Simulation summary

[HSEsol] Ta5Co [Cmmm]: volume = 16.6 Å³ per atom
[PET-OMat-S (machine-learned potential)] Si5GeSn4 [I-4m2], at 8 GPa: volume = 23.9 Å³ per atom
[r2SCAN+D3(BJ)] N [C2221], at 2 GPa (remark: doubtful: two programs disagree under rVV10): volume = 16.2 Å³ per atom
[HISS] Mg2SnPbS2Se2 [Cm]: volume = 23.0 Å³ per atom
[DFT-PBEsol] Mn2OSe [Fdd2] (remark: doubtful: it relaxed to a cell whose proportions differ from the given one's by over 8%): volume = 15.9 Å³ per atom
[DFT-PBEsol] YAgO2 [P63/mmc]: volume = 16.1 Å³ per atom
[r2SCAN+D3(BJ)] HfSnTe3S [P-1]: volume = 30.8 Å³ per atom
[DFT-PBEsol] MoCo5RhGa [Pmmm]: volume = 11.4 Å³ per atom
[SevenNet-0 (machine-learned potential)] SrMg3SnN4 [Cm], +2.25% biaxial strain in the (001) plane: volume = 14.9 Å³ per atom
[DFT-PBEsol] C11b Cr2Al [I4/mmm], -0.8% biaxial strain in the (110) plane: volume = 12.1 Å³ per atom
[DFT-PBEsol] SrCdCu4O6 [Pmm2], +1.2% biaxial strain in the (001) plane: volume = 12.5 Å³ per atom
[PET-OMat-S+D3(BJ) (machine-learned potential)] Sc3GaN4 [I4/mmm]: volume = 10.9 Å³ per atom
[r2SCAN+D3(BJ)] InNbO4 [Cmcm]: volume = 14.6 Å³ per atom; vs expt.: InNbO4 (P2/c): volume = 11.96 Å³/atom (diffraction)
[hybrid DFT (HSE06)] LaPtGe3 [I4mm], +1.5% uniaxial strain along [001]: volume = 20.3 Å³ per atom
[DFT-PBEsol] Cu3NbSeTe3 [R3m]: volume = 24.3 Å³ per atom
[GFN1-xTB (tight binding)] Be3MgSeTe3 [R3m], -2.4% uniaxial strain along [0001]: volume = 21.5 Å³ per atom
[hybrid DFT (HSE06)] CsRbK2CdAs2 [R3m]: volume = 43.0 Å³ per atom
[PET-MAD-S 1.6 (machine-learned potential)] w-InN, -0.8% uniaxial strain along [11-20]: volume = 15.5 Å³ per atom; vs expt.: unstrained InN (P63mc): volume = 15.39 Å³/atom (diffraction)
[DFT (r2SCAN)] Cs2NaLiTe2 [P-4m2]: volume = 38.4 Å³ per atom
[PET-OMat-S (machine-learned potential)] L12-ordered CrPt3, +1.5% biaxial strain in the (110) plane: volume = 15.2 Å³ per atom; vs expt.: unstrained CrPt3 (Pm-3m): volume = 14.52 Å³/atom (diffraction)
[rev-vdW-DF2] Au2SnSTe2 [P3m1]: volume = 24.6 Å³ per atom
[optB86b-vdW] Cu4Si [I4/m]: volume = 11.8 Å³ per atom
[hybrid DFT (HSE06)] Fe2Co4AlGaC2 [I4/mmm] (remark: doubtful): volume = 11.4 Å³ per atom
[DFT (r2SCAN)] GeSiO4 [Cmmm], -1% biaxial strain in the (001) plane: volume = 8.4 Å³ per atom
[PET-OMat-S (machine-learned potential)] CaLaPd2As2 [C2/m]: volume = 22.3 Å³ per atom
[revTPSS] D022 NbAl3, -1% uniaxial strain along [100]: volume = 15.6 Å³ per atom
[DFT-PBEsol] BaSbO3 [C2/m]: volume = 15.1 Å³ per atom
[r2SCAN+D3(BJ)] Au2Br3Cl [Pm]: volume = 28.0 Å³ per atom
[hybrid DFT (HSE06)] RuNi7 [Fm-3m]: volume = 11.5 Å³ per atom
[hybrid DFT (HSE06)] MgNbPd6 [P4/mmm]: volume = 15.2 Å³ per atom
[vdW-DF2] NiGa2Se4 [I-4]: volume = 26.3 Å³ per atom
[DFT (r2SCAN)] Sc2InAl2N5 [R-3m], -3.6% biaxial strain in the (0001) plane: volume = 9.8 Å³ per atom